{"formula": "ordered Ga0.75Al0.25As", "sg": "#156", "case": "under 3 GPa pressure", "xc": "HSEsol", "calculated band gap [eV]": 1.40, "lab value": "Ga0.75Al0.25As (alloy, F-43m): band gap = 1.81 eV (film, 300 K, direct, reflectivity)"}
{"formula": "MoWNbS6", "case": "nanosheet", "xc": "WC", "work function [eV]": 5.86}
{"formula": "Ge3Sn2SiN8", "sg": "#6", "case": "uniaxial strain ε = +3% along [100]", "xc": "DFT (PBEsol)", "energy relative to the unstrained cell [meV/atom]": 5.381, "uniaxial stress, positive in tension [GPa]": 4.527}
{"formula": "orthorhombic SnWO4", "case": "(100) biaxial strain, ε = +2%", "xc": "DFT (PBEsol)", "lattice constant a [Å]": 5.519, "lattice constant b [Å]": 11.98, "lattice constant c [Å]": 5.080, "density [g/cm³]": 7.248, "mean distance to the nearest neighbour [Å]": 1.920, "shortest distance from Sn to its first shell of neighbours [Å]": 2.207, "lab value": "SnWO4 (Pnna): a = 5.627, b = 11.649, c = 4.997 Å (diffraction, on the paper's own axes)"}